Calculated properties

A neutral Zn-site vacancy (V_Zn) (site 3 of 3) in Ba2Au3Zn4Sn (P-4m2) (30-atom cell) was studied in PBEsol (remark: doubtful: it relaxed to a cell whose proportions differ from the given one's by over 8%), where its electronic density of states near the Fermi level (within about 0.4 eV) equals 0.508 states/eV per atom.

Within PBEsol, Au substituting for Pt (13-fold site) in Mg5Pt6Al (Immm) (1 in 12) is found to have an electronic density of states near the Fermi level (within about 0.4 eV) of 0.216 states/eV per atom.

Si substituting for Sb (Si_Sb) in A15 V3Sb (Pm-3n) (1 in 8) was studied in r2SCAN+SOC, where its electronic density of states near the Fermi level (within about 0.4 eV) equals 0.815 states/eV per atom.

Within PBEsol, Zr substituting for Ti (Zr_Ti) in Ti3Zn3N (Fd-3m) (1 in 12) is found to have an electronic density of states near the Fermi level (within about 0.4 eV) of 0.719 states/eV per atom.

K substituting for Ba in BaMgSnAs2 (Cc) (1 in 6) was studied in HSE06, where its electronic density of states near the Fermi level (within about 0.4 eV) equals 0.109 states/eV per atom.

Within PBEsol+SOC, Co2FeSi (Fm-3m) is found to have an electronic density of states near the Fermi level (within about 0.4 eV) of 1.126 states/eV per atom, a maximum local spin moment of 2.697 Bohr magnetons and a maximum magnitude of the site-projected orbital moment of 0.067 Bohr magnetons. When it is measured, the ordered moment is 2.6 μB (L2_1 full Heusler, for Fe, 300 K, XMCD at L2).

Zr4PtCu (P2/m) was studied in PBEsol, where its electronic density of states near the Fermi level (within about 0.4 eV) equals 0.737 states/eV per atom.

Within r2SCAN+D3(BJ), a neutral Pt-on-Te antisite defect (Pt_Te) (site 2 of 2) in ordered PtSe1.5Te0.5 (P1) (36-atom cell) is found to have an electronic density of states near the Fermi level (within about 0.4 eV) of 0.215 states/eV per atom.

Ta3W4N7 (P-6m2) was studied in rev-vdW-DF2, where its electronic density of states near the Fermi level (within about 0.4 eV) equals 0.420 states/eV per atom.

Hf substituting for Ti (Hf_Ti) in Ti2Rh4Ni2B (I4/mmm) (1 in 8) was studied in r²SCAN, where its electronic density of states near the Fermi level (within about 0.4 eV) equals 0.542 states/eV per atom.

A neutral Nb-on-Al antisite defect (Nb_Al) (site 2 of 2) in Nb12Al3Sn (Pmmm) (32-atom cell) was studied in HSEsol, where its electronic density of states near the Fermi level (within about 0.4 eV) equals 0.818 states/eV per atom.

Within r2SCAN+SOC, Zn substituting for Al (Zn_Al) in MoRuAl (I4mm) (1 in 9) is found to have an electronic density of states near the Fermi level (within about 0.4 eV) of 0.505 states/eV per atom.

Sn2Ge5C (P1) was studied in MGGAC, where its electronic density of states near the Fermi level (within about 0.4 eV) equals 0.034 states/eV per atom.

Within PBEsol, BaRuV2O8 (P-3m1) is found to have an electronic density of states near the Fermi level (within about 0.4 eV) of 0.297 states/eV per atom, a spin polarisation near the Fermi level of -63.24 % and a maximum local spin moment of 1.086 Bohr magnetons.

A neutral H interstitial (H_i) in SrPtGa6 (P4/mmm) (32-atom cell) was studied in r2SCAN+D3(BJ)+SOC, where its electronic density of states near the Fermi level (within about 0.4 eV) equals 0.263 states/eV per atom.

Zn substituting for Nb (Zn_Nb) in 2H-niobium(IV) sulfide (1 in 8) was studied in r2SCAN+D3(BJ) (remark: doubtful: the cells may differ in a second way, such as a distortion that only some of them made, so their differences needn't come from the stated change), where its electronic density of states near the Fermi level (within about 0.4 eV) equals 0.558 states/eV per atom.

Within r²SCAN, Hg substituting for In (Hg_In) in InGa2BAs4 (R3m) (1 in 4) is found to have an electronic density of states near the Fermi level (within about 0.4 eV) of 0.089 states/eV per atom.

Within PBEsol, HfMoFe4 (F-43m) is found to have an electronic density of states near the Fermi level (within about 0.4 eV) of 1.398 states/eV per atom, a spin polarisation near the Fermi level of -2.01 % and a maximum local spin moment of 1.171 Bohr magnetons.

epsilon-tantalum(III) nitride (P-62m) was studied in M06-SX, where its electronic density of states near the Fermi level (within about 0.4 eV) equals 0.059 states/eV per atom.

Within HSE06, Ti2Ge (I4/mcm) is found to have an electronic density of states near the Fermi level (within about 0.4 eV) of 0.370 states/eV per atom.

Within r2SCAN+SOC, a neutral Ag-site vacancy (V_Ag) (next to 6 Al and 3 Zr) in ZrAgAl (P31m) (27-atom cell) is found to have an electronic density of states near the Fermi level (within about 0.4 eV) of 0.534 states/eV per atom.

Al substituting for Cu (Al_Cu) in L12 AuCu3 (Pm-3m) (1 in 24) was studied in LDA (remark: doubtful), where its electronic density of states near the Fermi level (within about 0.4 eV) equals 0.279 states/eV per atom.

Within r2SCAN+SOC, a neutral N-site vacancy (V_N) (site 5 of 6) in HfTi4NbN6 (P3m1) (48-atom cell) is found to have an electronic density of states near the Fermi level (within about 0.4 eV) of 0.406 states/eV per atom.

Within PBEsol, Hg substituting for Zn (Hg_Zn) in Ni6Zn2N (P4/mmm) (1 in 8) is found to have an electronic density of states near the Fermi level (within about 0.4 eV) of 0.779 states/eV per atom.